At the PBEsol level, GaSr2AsN4 (No. 99) shows a ρ of 5.550 g/cm3, a mean nearest-neighbour distance of 2.049 angstrom, a lattice parameter along the a axis of 3.811 angstrom, a lattice parameter c of 7.744 angstrom and a mean radius of the first coordination shell around the arsenic site of 1.772 angstrom. According to HSE06@PBE, Zn4S2SeTe (No. 25) has a computed electronic band gap of 2.1 eV. At the rev-vdW-DF2 level, CoBr2 (P-3m1) (spins ferromagnetic) (remark: doubtful: the gap is so narrow that the bands may be crossed or inverted) shows a computed electronic band gap of 0.0 eV. In the lab, CoBr2 (P-3m1) shows a band gap of 3.0 eV (film, 1 layer, scanning tunnelling spectroscopy). According to rev-vdW-DF2, Mo2STe3 (No. 44) (under biaxial strain of +1% in the (010) plane) has a volume of 24 Å^3/atom. At the PET-OMat-S (machine-learned potential) level, Na6SiS (P-6m2) shows a volume of 26 Å^3/atom. At the PBEsol level, a sheet of SnSSe (on the lattice of TiSSe) (remark: doubtful) shows a VBM depth below vacuum of 5.0 eV. At the PET-OMat-S (machine-learned potential) level, TaWSTe3 (No. 156) (remark: doubtful: it includes the strain energy of another functional's geometry) shows an enthalpy of formation of -0.3 eV per atom. According to PBE, Pb2PH (No. 156) has an enthalpy of formation of 0.2 eV per atom.